Computed values

ordered Sn$_{0.5}$Ge$_{0.5}$S$_{0.5}$Se$_{0.5}$ (Pm) was studied in evGW@r2SCAN, where its calculated lowest direct band-gap energy E$_{dir}$ equals 1.090 eV.
K$_4$CdAs$_2$ (R-3m) was studied in BLYP+D3(BJ), where its directionally averaged hole effective mass (harmonic mean) equals 1.884 m₀, its G$_{VRH}$ equals 8.29 GPa, its VRH Young's modulus equals 21.73 GPa, its elastic stiffness coefficient c$_{11}$ equals 33.65 GPa and its elastic stiffness coefficient c$_{12}$ equals 11.57 GPa.
Within MACE-MPA-0 (machine-learned potential), MoCoFe$_2$ (P4/mmm) is found to have a lowest zone-centre optic mode frequency (negative when imaginary) of 111.6 cm^-1.
C$_{10}$H$_8$ (P2$_1$/c) (external pressure of 1 GPa) was studied in r2SCAN+D3(BJ), where its a-axis lattice constant equals 7.537 Å, its unit-cell edge length b equals 5.749 Å, its unit cell dimension c equals 7.736 Å, its ρ equals 1.384 g/cc, its average distance from each atom to its closest neighbor equals 1.119 Å and its shortest H–neighbor distance in the first coordination shell equals 1.081 Å. Experiment gives C10H8 (P21/c) a = 5.708, b = 9.068, c = 14.421 Å (single crystal, 173 K, single-crystal X-ray diffraction, on the paper's own axes).
Lu$_6$Zn$_4$CdSi (Cmmm) was studied in r²SCAN, where its atomic volume equals 21.0 Å3/atom.
Fe$_4$IrAl$_5$ (P4/mmm) was studied in PET-OMat-S (machine-learned potential), where its incompressibility equals 178 GPa.
Within PBEsol, Au$_3$VS$_3$Te (R3m) is found to have a directionally averaged hole effective mass (harmonic mean) of 0.484 m₀, a G$_{VRH}$ of 18.27 GPa, a VRH Young's modulus of 47.33 GPa, an elastic stiffness coefficient c$_{11}$ of 67.14 GPa and an elastic stiffness coefficient c$_{12}$ of 27.95 GPa.
CaNi$_2$Pd$_2$Al$_6$ (Amm2) was studied in PET-OMat-S (machine-learned potential), where its lowest zone-centre optic mode frequency (negative when imaginary) equals 93.25 cm^-1.
Within GW (G0W0@r2SCAN), Ag4Ge2S4TeSe (Cm) (+1% biaxial strain in the (001) plane) is found to have a calculated VBM–CBM gap of 1.30 eV.
Within HSEsol, Ga$_4$Al$_2$PSb$_5$ (P3m1) (+2.25% [1-100] uniaxial strain) is found to have a calculated VBM–CBM gap of 0.21 eV.
Ti3Pt (Cmcm) was studied in r²SCAN, where its calculated VBM–CBM gap equals 0.00 eV. As measured, Ti3Pt (A15) has a band gap of 0 eV (a metal, no gap).
Mn$_2$AlB$_2$ MAB phase (Cmmm) (parallel (FM) spin order) was studied in LDA (remark: doubtful), where its atomic volume equals 8.6 Å3/atom. In experiments on Mn2AlB2 (Cmmm), the volume is 9.35 Å³/atom (diffraction).